DFT results

formula & symmetry & case & theory & remark & result & observed \\
\hline
hexagonal BaRh$_{3}$Ni$_{2}$ & P6/mmm, no. 191 & - & hybrid DFT (HSE06) & - & density of electronic states g(E) within roughly 0.2 eV on either side of the Fermi level 0.721 states/eV per atom & - \\
Mo3Al2C & P4132 & +1.6% uniaxial strain along [111] & DFT (r2SCAN) & - & unit-cell parameter a 6.875 Å; crystal density 7.233 g/cm^3; average nearest-neighbor distance 2.286 Å; shortest Al–X distance (X in the first shell) 2.550 Å; average Poisson strain -0.401 % & unstrained Mo3Al2C (beta-Mn type (A13), P4332): a = 6.86 Å \\
tetragonal ScHfBi & P4/nmm, no. 129 & - & revTPSS & - & average volume per atom 24 A^3/atom & - \\
Na2AgTl3S6 & C2/m & +2.25% biaxial strain in the (001) plane & mBJ & - & theoretical minimum direct energy gap 1.037 eV & - \\
Pd2Co3Pt2Ni & I-4m2 & +1.5% biaxial strain in the (100) plane, other dimensions held & hybrid DFT (HSE06) & - & spin polarization near the Fermi level -24.38 %; maximum local spin moment 2.562 μB & - \\
CuPdTi2 & Pm & - & EAM (force field) & - & average volume per atom 16 A^3/atom & - \\
tetragonal Fe$_{5}$Ga$_{2}$Sn & I4/mmm, no. 139 & - & DFT (r2SCAN) & doubtful: it includes the strain energy of another functional's geometry & heat of formation 0.1 eV atom⁻¹ & - \\
orthorhombic VSnS$_{3}$Se & Ima2, no. 46 & (001) biaxial strain, ε = +2% & HSE03 & doubtful: the cells may be in different spin or electronic states, so their differences needn't come from the stated change & maximum local spin moment 1.419 μB & - \\
rhombohedral CdGa$_{4}$Sb$_{4}$Se & R3m, no. 160 & - & hybrid DFT (HSE06) & - & theoretical VBM–CBM gap 0.7 eV & - \\
monoclinic Rb$_{2}$MgZn$_{2}$S$_{4}$ & C2/m, no. 12 & - & TASK & doubtful & reciprocal of the direction-averaged inverse hole effective mass 1.222 mₑ & - \\
triclinic SrAu$_{2}$BiF$_{8}$ & P$\bar{1}$, no. 2 & - & SevenNet-l3i5 (machine-learned potential) & without LO-TO splitting & highest-frequency Γ mode without LO–TO splitting 447 cm⁻¹ & - \\
trigonal AuPd$_{2}$NiSn$_{2}$ & P3m1, no. 156 & - & hybrid DFT (HSE06) & without LO-TO splitting & highest-frequency Γ mode without LO–TO splitting 198 cm⁻¹ & - \\
Cu2PbSnSeTe3 & Ama2 & - & DFT (r2SCAN) & - & reciprocal of the direction-averaged inverse hole effective mass 0.582 mₑ & - \\
trigonal Sn$_{3}$SeTe$_{2}$ & P$\bar{3}$m1, no. 164 & - & DFT (PBEsol) & without LO-TO splitting & highest-frequency Γ mode without LO–TO splitting 142 cm⁻¹ & - \\
cubic ZrFe$_{2}$Sn & Fm$\bar{3}$m, no. 225 & - & MS-B86bl & - & heat of formation -0.3 eV atom⁻¹ & - \\
C2H6Mg & P21/c & - & r2SCAN+D3(BJ) & doubtful & reciprocal of the direction-averaged inverse hole effective mass 2.519 mₑ & - \\
trigonal TaMoCo$_{4}$ & P$\bar{3}$m1, no. 164 & - & DFT (r2SCAN) & - & crystal density 11.28 g/cm^3; average nearest-neighbor distance 2.466 Å; unit-cell parameter a 4.740 Å; c lattice constant 7.759 Å; average Mo-site bond length (16 nearest neighbors) 2.799 Å & - \\
orthorhombic KAg$_{3}$ZrSe$_{2}$S$_{2}$ & Cmm2, no. 35 & (001) biaxial strain, ε = +1% & GLLB-SC & - & average electron effective mass 0.31 mₑ & - \\
Ba2CaAs2 & Cmc21 & - & DFT (PBEsol) & - & average volume per atom 35 A^3/atom & - \\
orthorhombic Hf$_{3}$Nb$_{3}$Pt$_{2}$ & Pmm2, no. 25 & - & DFT (r2SCAN) & - & density of electronic states g(E) within roughly 0.2 eV on either side of the Fermi level 0.587 states/eV per atom; modulus of rigidity (Hill average) 89.50 GPa; polycrystalline Young's modulus (Hill) 231.2 GPa; Voigt-Reuss-Hill Poisson ratio ν$_{VRH}$ 0.292; polycrystalline P-wave velocity 4.721 km/s; polycrystalline transverse sound velocity 2.559 km/s & - \\
triclinic C$_{5}$H$_{5}$BrNO$_{4}$Re & P$\bar{1}$, no. 2 & at p = 2 GPa & vdW-DF3-opt1 & - & theoretical VBM–CBM gap 2.8 eV & - \\
hexagonal CaPdO$_{3}$ & P6$_{3}$mc, no. 186 & - & evGW0@r2SCAN & - & theoretical minimum direct energy gap 3.952 eV & - \\
RhPdIn2 & Pm-3m & - & rVV10 & - & density of electronic states g(E) within roughly 0.4 eV on either side of the Fermi level 0.554 states/eV per atom & - \\
tetragonal Ca$_{3}$In$_{2}$O$_{6}$ & I4/mmm, no. 139 & - & LAK & - & reciprocal of the direction-averaged inverse hole effective mass 0.950 mₑ & - \\
orthorhombic elemental chlorine (Cl) & Cmce, no. 64 & - & TASK & doubtful & reciprocal of the direction-averaged inverse hole effective mass 7.502 mₑ & - \\
monoclinic nickel diselenide (NiSe$_{2}$) & C2/m, no. 12 & (001) biaxial strain, ε = +3.6% & DFT (r2SCAN) & - & distance from Ni to its farthest first-shell neighbor 2.596 Å; strain along the (001) plane normal -3.393 % & - \\
rhombohedral Pt$_{2}$CuAl$_{4}$ & R$\bar{3}$m, no. 166 & - & BLYP & - & density of electronic states g(E) within roughly 0.2 eV on either side of the Fermi level 0.306 states/eV per atom & - \\
rhombohedral KTlC$_{2}$O$_{6}$ & R$\bar{3}$, no. 148 & - & DFT (PBEsol) & doubtful & average electron effective mass 1.01 mₑ & - \\
rhombohedral In$_{2}$Ga$_{5}$PSb$_{6}$ & R3m, no. 160 & - & DFT (r2SCAN) & - & average volume per atom 29 A^3/atom & - \\
Sc3PtGaAl2SnGe & Ima2 & - & PET-OMat-S (machine-learned potential) & - & K$_{0}$ 90 GPa & - \\
hcp copper & P6$_{3}$/mmc, no. 194 & - & GFN1-xTB (tight binding) & - & average volume per atom 14 A^3/atom & Cu (Fm-3m): volume = 11.81 Å³/atom (diffraction) \\
rhombohedral BePb$_{3}$S$_{2}$Se$_{2}$ & R3m, no. 160 & - & DFT (PBEsol) & - & average electron effective mass 0.58 mₑ & - \\